Calculated properties

[optB88-vdW] gold [#229]: mean atomic volume = 18 Å³ per atom [measured: Au (Fm-3m): volume = 16.96 Å³/atom (diffraction)]
[r2SCAN meta-GGA] ordered Sn₀.₂Ge₀.₈ [#8], neutral missing Ge atom (site 5 of 5), 30-atom simulation cell: average DOS within approximately ±0.4 eV of the Fermi level = 0.247 states/eV per atom
[DFT (PBEsol)] Ba₂ZrTiO₆ [#38], neutral missing O atom (next to 1 Ti), 30-atom simulation cell: maximum host-atom displacement = 0.357 angstrom
[SevenNet-l3i5 (machine-learned potential)] V2CrFe [P4/mmm], (110) surface, 8.1 Å film: surface energy γ = 2.6 J/m2
[PBE+D3(BJ)] ordered MoSe₁.₇₅Te₀.₂₅ [#6], neutral missing Se atom (site 5 of 7), 24-site supercell, all Δμ = 0 relative to the elemental phases: formation energy = 3.3 eV
[DFT (PBE)] TiMoN2 [P-6m2], (11-20) surface, 4.3 Å film (remark: doubtful: it includes the strain energy of another functional's geometry): surface energy γ = 2.7 J/m2
[rev-vdW-DF2] MoSeTe [P63mc], sheet, 2 layers (remark: doubtful): harmonic average of the effective mass of holes over crystal directions = 1.780 m0
[DFT (PBEsol)] WHf₃O₈ [#21]: E_form = -3.1 eV per atom
[DFT (PBE)] Ir₂Pd [#139]: average DOS within approximately ±0.2 eV of the Fermi level = 1.334 states/eV per atom, ⟨v_F⟩ = 3.830 10⁵ m/s
[HSE06@PBE] germanium monosulfide, neutral Ge antisite on the S site in a sheet, 32-atom simulation cell: valence band maximum below the vacuum level = 5.4 eV
[revPBE] Ti₂HfCN₂ [#71], (100) biaxial strain ε_∥ = -0.8%, ordered-cell indexing: average DOS within approximately ±0.4 eV of the Fermi level = 0.319 states/eV per atom
[rev-vdW-DF2] Ni3Cl5Br [Cm] (remark: doubtful): harmonic average of the effective mass of holes over crystal directions = 1.219 m0